DFT results

rigid-ion Morse (force field) gives theta-aluminium oxide ((001)-plane biaxial strain: +2%) a cell volume per atom of 9.2 A^3/atom. Experimentally, unstrained Al2O3 (C2/m) has a volume of 9.37 Å³/atom (diffraction).
HSE06@PBE predicts that ordered Ge0.5Si0.5O2 in P321 (ordering with P321 symmetry, 62% of pairs unlike) has a calculated band-gap energy of 5.83 eV.
PET-OMat-S+D3(BJ) (machine-learned potential) gives the barium magnesium phosphide BaMg2P2 in P-3m1 ((0001)-plane biaxial strain: +1.5%) a cell volume per atom of 25.0 A^3/atom.
HSE06@PBE predicts that LiBGeO4 in I-4 ((001)-plane biaxial strain: -2.4%) has a calculated band-gap energy of 6.72 eV.